Crystal	Symmetry	Case	Functional	Remark	Result	expt.
Li₂TaNbO₆	R3̄	-	optB88-vdW	-	calculated direct band gap 2.983 eV	-
Mg₂Ge₃O₈	P6₃mc	-	PBE0	-	calculated direct band gap 5.126 eV	-
GaAlN₂	P3m1	-	HSE06@PBE	-	calculated direct band gap 3.970 eV	-
CuAu-ordered InGaP₂	-	-	HSE06+D3(BJ)	-	calculated direct band gap 1.614 eV	Ga0.5In0.5P (alloy, F-43m): band gap 1.9 eV (298 K, direct, random alloy (disordered Ga/In))
Rb₂Sn₂O₃	R3̄m	+1% biaxial (0001) strain at constant perpendicular cell length	HSE06@PBE	-	calculated direct band gap 1.934 eV	-
W₂TeO₉	Cmmm	ε = -3.6% along [001], all other strain components zero	DFT-PBE	-	calculated direct band gap 1.422 eV	-
rutile MgF2	P42/mnm	+0.5% biaxial strain in the (001) plane	HSE06@PBE	-	calculated direct band gap 9.303 eV	unstrained MgF2 (P42/mnm): optical gap 11.8 eV (single crystal)
Pb2HfTiO6	P4/mmm	at 20 GPa	revPBE	-	calculated direct band gap 1.595 eV	-
tetragonal BaTiO3	P4mm	-	RPBE	-	calculated direct band gap 2.395 eV	smallest direct gap 3.05 eV (298 K, optical absorption)
Mg₃ZnO₄	Pm3̄m	+1.6% biaxial (001) strain at constant perpendicular cell length	HSE06@PBE	-	calculated direct band gap 4.563 eV	-
MgZnO₂	Pmn2₁	+2% biaxial (001) strain at constant perpendicular cell length	HSE06@PBE	-	calculated direct band gap 3.542 eV	MgZnO2 (alloy, P63mc): band gap 4.5 eV (film)
MgZn3O4	P3m1	+2% biaxial strain in the (0001) plane	WC	-	calculated direct band gap 1.096 eV	Mg0.25Zn0.75O (alloy, wurtzite, P63mc): band gap 3.8 eV (film, 300 K, optical absorption)
ZnTe (zinc telluride)	F4̄3m	(110)-plane biaxial strain: -3%	PBE0@PBE	-	calculated direct band gap 2.617 eV	unstrained ZnTe (F-43m): band gap 2.26 eV (bulk)
SnGeSe₂	-	two-dimensional crystal, +1% uniaxial strain along the shortest lattice vector	DFT-HSE06	doubtful: the k-points may have missed a band edge, or a crossing of bands	calculated direct band gap 1.673 eV	-
MnCr₂O₄ (manganese(II) chromite)	I4₁md	-	HSEsol	-	calculated direct band gap 3.805 eV; maximum local spin moment 4.457 μ_B	MnCr2O4 (Fd-3m): band gap 2.5 eV (single crystal, 10 K, optical conductivity onset from reflectivity)
Ca₄P₂O	I4/mmm	(110)-plane biaxial strain: +2.25%	HSE06@PBE	-	calculated direct band gap 2.452 eV	-
W₂Mo₂SeS₇	Cm	(100)-plane biaxial strain: +3%	PBE+D3(BJ)	-	calculated direct band gap 0.899 eV	-
Ge₂Si	P3m1	+1.5% uniaxial deformation along [112̄0]	HSE06@PBE	-	calculated direct band gap 0.955 eV	-
ZrSi2O6	C222	+3.6% biaxial strain in the (001) plane, other dimensions held	PBE0@PBE	-	calculated direct band gap 7.531 eV	-
Na₂Li₂TeSe₃	P3m1	at p = 1 GPa	DFT-HSE06	-	calculated direct band gap 0.859 eV	-
Pb₂ZrTiO₆ (lead zirconate titanate 50/50)	P4mm	-3% uniaxial deformation along [001]	HSE03	-	calculated direct band gap 3.909 eV	-
cubic perovskite calcium metastannate	Pm3̄m	at p = 4 GPa	GW (G0W0@PBE)	-	calculated direct band gap 4.862 eV	-
Ga2AlP3	I-4m2	-1.6% biaxial strain in the (001) plane	DFT-r2SCAN	-	calculated direct band gap 2.214 eV	-
GeSn₂N₄	P2₁/m	-1.5% uniaxial deformation along [001]	DFT (LDA)	-	calculated direct band gap 0.569 eV	-